When Cr3Au in Pm-3n (on the lattice of V3Au) is calculated with HSE03, the calculated band gap is 0.00 eV. We ran PET-OMat-S (machine-learned potential) on Ni6InGaN in P4/nmm, No. 129 and found that its shear modulus (Hill average) is 53.41 GPa, its Young's modulus (Hill average) is 144.9 GPa, its highest zone-centre vibration of the computed cell is 564.8 cm⁻¹, its energy relative to the F-43m order is -15.57 meV/atom, its Poisson's ratio (Hill average) is 0.357 and its longitudinal speed of sound in a polycrystal is 5.225 km/s. We ran HSE06@PBE on CsLaS2 in R-3m (+1.6% biaxial strain in the (11-20) plane, other dimensions held) and found that its calculated smallest direct gap is 3.640 eV. When Ag4Cd2SnGeS8 in Pm (at 1.5 GPa) is calculated with PBEsol, the electron effective mass is 0.09 m_e. When SrRuO3 in Pnma is calculated with vdW-DF-cx (remark: doubtful: it includes the strain energy of another functional's geometry), the formation energy is -1.98 eV/atom. We ran HSE06 on BaSrScRuO6 in F-43m, No. 216 (remark: not the ground state) and found that its lowest optical phonon at the zone centre (negative if imaginary) is -33.31 cm⁻¹. When Sc2LiGa2 in P4/mbm, No. 127 is calculated with HISS, the lowest optical phonon at the zone centre (negative if imaginary) is 83.10 cm⁻¹. We ran r²SCAN on ordered WAl0.5In0.5O4 in Cm, No. 8 and found that its lattice constant a is 9.308 Å, its lattice constant b is 5.961 Å, its lattice constant c is 4.730 Å, its density is 8.078 g/cm³, its mean distance to the nearest neighbour is 1.938 Å and its β of the conventional cell is 93.05 °. When C4H4O2 in P-1 (at 1 GPa) is calculated with rVV10 (remark: doubtful), the hole mass (harmonic mean over directions) is 2.456 m_e. We ran AK13 on Cd3Al2S5Se in R3, No. 146 (in the Zn3Al2S5Se lattice) and found that its calculated smallest direct gap is 3.572 eV. We ran PET-MAD-S 1.6 (machine-learned potential) on Rb2K2AgAuAs2 in Pm, No. 6 and found that its formation energy is -0.55 eV/atom. When ScTiRu6B in P4/nmm, No. 129 is calculated with LDA (remark: doubtful: it includes the strain energy of another functional's geometry), the energy relative to the F-43m order is -16.72 meV/atom. When MoNi7 in P-6m2, No. 187 ((0001)-plane biaxial strain: -1%) is calculated with HSE12s, the volume is 10.7 Å³/atom. When tetragonal triuranium silicide is calculated with PBEsol, the density of states within about 0.2 eV of the Fermi level is 2.096 states/eV per atom and the energy relative to the Pm-3m structure is -31.49 meV/atom. We ran MACE-MPA-0 (machine-learned potential) on ZrFe4Al8 in I4/mmm, No. 139 (at 5 GPa) and found that its bulk modulus is 152 GPa. We ran PBEsol on CaAg2Ge2 in I4/mmm, No. 139 ((001)-plane biaxial strain: +1.5%) and found that its volume is 20.2 Å³/atom. In experiments on unstrained CaAg2Ge2 (I4/mmm), the volume is 20.49 Å³/atom (diffraction). We ran rev-vdW-DF2 on IBr3 in P-1, No. 2 and found that its electron effective mass is 0.33 m_e. When silicon tetrafluoride in C2/c, No. 15 (ε_biax = +2% in the (001) plane, all other strains zero) is calculated with rVV10 (remark: doubtful), the hole mass (harmonic mean over directions) is 7.398 m_e. We ran MACE-MPA-0 (machine-learned potential) on FeNi4Zn3 in P4/mmm, No. 123 and found that its volume is 12.0 Å³/atom. When CoNi2Pd2Cu3 in P4mm is calculated with PBEsol, the density is 10.13 g/cm³, the mean distance to the nearest neighbour is 2.470 Å, the lattice constant a is 3.740 Å, the lattice constant c is 6.799 Å and the mean distance from the Co site to its 12 nearest neighbours is 2.556 Å. When MnPt2Se6 in C2/m (spins alternating (110) planes) is calculated with r²SCAN+rVV10, the density is 7.628 g/cm³ and the mean distance to the nearest neighbour is 2.500 Å. We ran HISS on Zr2SnB in R-3m, No. 166 and found that its calculated band gap is 0.00 eV. When MnSnS4 in P2/m (spins ferromagnetic) is calculated with LDA, the density of states within about 0.4 eV of the Fermi level is 0.272 states/eV per atom, the spin polarisation near the Fermi level is -14.75 % and the largest spin moment on one atom is 2.826 μB. When Ta2W3Mo2 in R-3m, No. 166 is calculated with SCAN+rVV10, the volume is 16.0 Å³/atom.